Simulation summary

* tetragonal germanium dioxide: PET-OMAD-S (machine-learned potential) bulk modulus B0 228 GPa; vs observed: bulk modulus = 265 GPa (rutile)
* CaZnSn2 (P4/mmm, #123): PET-OMat-S (machine-learned potential) bulk modulus B0 43 GPa
* MgAg2Al (Fm-3m, #225): vdW-DF-C09 bulk modulus B0 92 GPa
* GeSn5N8 (R-3m, #166): PET-MAD-S 1.6 (machine-learned potential) bulk modulus B0 188 GPa
* Ga6P4AsSb (Cm, #8): SevenNet-0 (machine-learned potential) bulk modulus B0 67 GPa
* 3C-barium ruthenate, 4 GPa: MACE-MPA-0 (machine-learned potential) bulk modulus B0 181 GPa
* Al2AsSb (Pmn21): PET-OMat-S (machine-learned potential) bulk modulus B0 57 GPa
* Ga2AlN3 (I-4m2, #119): MACE-MPA-0 (machine-learned potential) bulk modulus B0 161 GPa
* Ga7P6As (R3m, #160): PET-MAD-S 1.6 (machine-learned potential) bulk modulus B0 76 GPa
* Li2CdSnGa2 (R3m, #160): DFT (PBE) bulk modulus B0 35 GPa
* InGa5P6 (Cm, #8): GFN1-xTB (tight binding) bulk modulus B0 71 GPa
* Sn3Ge3P8 (R3): DFT (PBE) bulk modulus B0 44 GPa
* Sr3SSe2 (P-6m2, #187), fixed Ca3SSe2 cell: PET-OMat-S+D3(BJ) (machine-learned potential) bulk modulus B0 92 GPa
* LuIn2N3 (Immm): MACE-MPA-0 (machine-learned potential) bulk modulus B0 167 GPa
* lithium nitrate (LiNO3) (R-3c, #167): DFT-LDA bulk modulus B0 57 GPa; vs observed: bulk modulus = 40 GPa
* Ag (Fm-3m): PET-OMAD-S (machine-learned potential) bulk modulus B0 113 GPa; vs observed: bulk modulus = 101.2 GPa (single crystal, from literature single-crystal elastic constants)
* LiC (Immm, #71): DFT (PBEsol) bulk modulus B0 44 GPa; vs observed: bulk modulus = 39 GPa (powder, synchrotron XRD in a diamond anvil cell)
* cubic potassium cadmium fluoride: WC bulk modulus B0 61 GPa
* rock-salt hafnium nitride (Fm-3m, #225): PW91 bulk modulus B0 274 GPa; vs observed: bulk modulus = 306 GPa (rock salt, from single-crystal elastic constants)
* InGa2As2Sb (Imm2, #44): DFT (PBEsol) bulk modulus B0 57 GPa
* TaTiC2 (P4/mmm, #123): PET-OMAD-S (machine-learned potential) bulk modulus B0 271 GPa
* ScN (Fm-3m), on the lattice of TiN: PET-OMat-S (machine-learned potential) bulk modulus B0 388 GPa; vs observed: ScN (Fm-3m): bulk modulus = 221 GPa (powder, synchrotron XRD in a diamond anvil cell to 53.9 GPa)
* purple plague (AuAl2): r2SCAN meta-GGA bulk modulus B0 119 GPa
* cubic lead hafnate: PBE+U bulk modulus B0 162 GPa; vs observed: PbHfO3 (orthorhombic perovskite, Pbam): bulk modulus = 142 GPa